Simulation summary

| Crystal | Space group | Case | experimental value | Functional | Remark | Result |
|---|---|---|---|---|---|---|
| MnSbSrZn | No. 129 | - | - | AM05 | not the ground state | density of states within about 0.2 eV of the Fermi level 0.589 states/eV per atom; spin polarisation near the Fermi level -26.93 %; largest spin moment on one atom 2.208 μB |
| Hf3TaSn2 | P-3m1 | - | - | r2SCAN | - | density 12.82 g/cm³; mean distance to the nearest neighbour 2.896 Å; lattice constant a 4.914 Å; lattice constant c 5.906 Å; mean distance from the Hf site to its 14 nearest neighbours 3.203 Å |
| AlK$_2$O$_6$Ta | No. 225 | under uniaxial strain of -1.5% in the [001] direction | - | PBEsol | - | volume 11.8 Å³/atom |
| Cd$_4$Cu$_3$ | No. 139 | - | - | PET-MAD-S 1.6 (machine-learned potential) | - | volume 16.5 Å³/atom |
| MoS$_4$W | - | two-dimensional (2D) nanosheet | - | HSE06 | - | ionization energy 6.26 eV |
| CoFe$_{14}$Ni | No. 139 | - | - | r2SCAN | - | net moment 2.44 μB/atom |
| Pt5Cu | Cmmm | - | - | r2SCAN | - | energy of formation -0.10 eV/atom |
| Al$_2$Au$_3$Sr | No. 191 | - | - | MS-PBEl | - | energy of formation -0.68 eV/atom |
| Ge$_2$O$_6$Ti | No. 162 | - | - | r2SCAN | - | energy of formation -2.30 eV/atom |
| C$_4$MnNTe$_5$ | No. 15 | - | - | rVV10 | - | mean distance from the Te site to its first shell of neighbours 2.102 Å |
| GaNaP | No. 12 | - | - | r2SCAN | - | hole mass (harmonic mean over directions) 0.596 m_e |
| Hf5Al4 | P63/mcm | - | - | r2SCAN | - | volume 19.1 Å³/atom |
| HfSe3 | Cmcm | - | - | v2-sregTM | - | calculated smallest direct gap 0.683 eV |
| Cs3RbF4 | Im-3m | - | - | HSE06@PBE | - | calculated smallest direct gap 8.304 eV |
| Li2O | Pnma | +1.5% uniaxial strain along [001], other dimensions held | unstrained Li2O (Fm-3m): optical gap = 6.6 eV (optical absorption) | mBJ | - | calculated band gap 7.94 eV |
| GaPu | No. 221 | - | - | PBEsol | - | net moment 2.76 μB/atom |